HfTiO4 (P-4m2) | MS2 (remark: doubtful: it includes the strain energy of another functional's geometry) | E_form -3.20 eV/atom [experiment: HfTiO4 (orthorhombic alpha-PbO2 type, disordered, Pbcn): formation enthalpy = -2034 kJ/mol, or -3.513 eV/atom (powder, 298 K, oxide-melt solution calorimetry with tabulated oxide enthalpies)]
Sn3SSe5 (P3m1) | r2SCAN+rVV10 (remark: doubtful: it includes the strain energy of another functional's geometry) | E_form -0.45 eV/atom
In5As4Sb (R3m) | DFT-PBEsol | E_form -0.15 eV/atom
FeCo3Pd2 (P3m1, #156) | DFT-PBEsol | E_form 0.09 eV/atom